| compound | space group | system | functional | remark | result | measured |
|---|---|---|---|---|---|---|
| monoclinic RhPt<sub>5</sub> | C2/m | - | AM05 | - | near-Fermi-level density of states (DOS, window half-width ≈ 0.2 eV) 1.869 states/eV per atom | - |
| orthorhombic Mg<sub>5</sub>ScPd<sub>3</sub>Zn<sub>3</sub> | Imm2 | - | WC | - | mean atomic volume 16.5 Å³ per atom | - |
| tetragonal PdNi<sub>2</sub>ZnCd<sub>2</sub> | I4mm | - | AM05 | - | mean atomic volume 14.0 Å³ per atom | - |
| hexagonal Hf<sub>4</sub>ZnC<sub>2</sub>P | P-6m2 | - | MACE-MPA-0 (machine-learned potential) | - | ΔE<sub>f</sub> -0.88 eV atom⁻¹ | - |
| orthorhombic CuSiO<sub>3</sub> | Pmma | (001) in-plane biaxial strain of -1% | RS-DDH | not the ground state | computed VBM–CBM gap 4.66 eV | unstrained CuSiO3 (dehydrated dioptase, R-3): band gap = 3.52 eV (powder, 300 K, UV-VIS reflectance) |
| orthorhombic Mg<sub>3</sub>Mn<sub>2</sub>FePt<sub>6</sub> | Cmmm | - | HSE06 | not the ground state; doubtful: the run may have ended in a false, metastable or unconverged electronic or spin state | total magnetic moment per atom 1.10 μB per atom | - |
| cubic Pb<sub>2</sub>AlNbO<sub>6</sub> | Fm-3m | using the Ba<sub>2</sub>AlNbO<sub>6</sub> cell parameters | r2SCAN | - | computed VBM–CBM gap 3.01 eV | - |
| monoclinic PbGeSi<sub>6</sub> | Cm | - | MACE-MPA-0 (machine-learned potential) | - | lowest Γ-point phonon frequency excluding acoustic modes (imaginary reported as negative) 64.10 cm-1 | - |
| trigonal Pb<sub>2</sub>SnSTe<sub>2</sub> | P3m1 | at 3 gigapascals | HSE06 | - | computed lowest direct band-gap energy E<sub>dir</sub> 0.582 eV | - |
| tetragonal Nb<sub>3</sub>Mo<sub>2</sub>Co | P4/mmm | - | r2SCAN | - | mean atomic volume 15.9 Å³ per atom | - |
| orthorhombic NbRh<sub>2</sub> | Cmmm | - | r2SCAN | - | ΔE<sub>f</sub> -0.55 eV atom⁻¹ | - |
| ZrAl2Ga | I4/mmm | - | r2SCAN | - | mean atomic volume 17.5 Å³ per atom | - |